First-principles data

With LDA, we obtain for BN (Fmm2) (+1.5% isotropic strain within the (010) plane) a cell volume per atom of 9.0 Å³/atom. In experiments on unstrained BN (F-43m), the volume is 5.91 Å³/atom (diffraction).
With PBEsol, we obtain for CaF2 (Fm-3m) a cell volume per atom of 13.3 Å³/atom. In experiments on CaF2 (Fm-3m), the volume is 13.59 Å³/atom (298 K, diffraction).
Calculations on ceria (CeO2) (Fm-3m) (-2% biaxial strain in the (001) plane) with SevenNet-0 (machine-learned potential) yield a cell volume per atom of 13.3 Å³/atom. When unstrained CeO2 (Fm-3m) is measured, the volume is 13.18 Å³/atom (298 K, diffraction).
Calculations on BiSc4Sb3 (Pm-3m) with PBEsol yield a cell volume per atom of 24.9 Å³/atom.
With PBE, we obtain for ordered Si0.5Ge0.5 (Pmma) (-0.5% isotropic strain within the (001) plane) a cell volume per atom of 22.0 Å³/atom.
With PBEsol, we obtain for rock salt BaSe (Fm-3m) (P = 4 GPa) a cell volume per atom of 32.6 Å³/atom. Measurements on BaSe (Fm-3m) at ambient pressure find a volume of 35.94 Å³/atom (diffraction).
Calculations on ordered Mg0.5Cd0.5Se (P-4m2) with LDA yield a cell volume per atom of 26.7 Å³/atom.
Calculations on AlB2N3 (I-4m2) (+0.8% isotropic strain within the (001) plane) with MACE-MPA-0+D3(BJ) (machine-learned potential) yield a cell volume per atom of 7.3 Å³/atom.
Calculations on GaAg2Au (P-6m2) with PET-OMat-S (machine-learned potential) yield a cell volume per atom of 17.7 Å³/atom.
With LAK, we obtain for CuInS2 (P3m1) a cell volume per atom of 20.2 Å³/atom. In the lab, CuInS2 (I-42d) shows a volume of 21.20 Å³/atom (diffraction).
Calculations on Bi2YO4Cl (P4/mmm) with PET-OMat-S (machine-learned potential) yield a cell volume per atom of 17.2 Å³/atom. In experiments on Bi2YO4Cl (P4/mmm), the volume is 16.46 Å³/atom (diffraction).
With LDA, we obtain for cubic ZnS (P = 5 GPa) a cell volume per atom of 17.8 Å³/atom. Measurements on ZnS (F-43m) at ambient pressure find a volume of 19.09 Å³/atom (diffraction).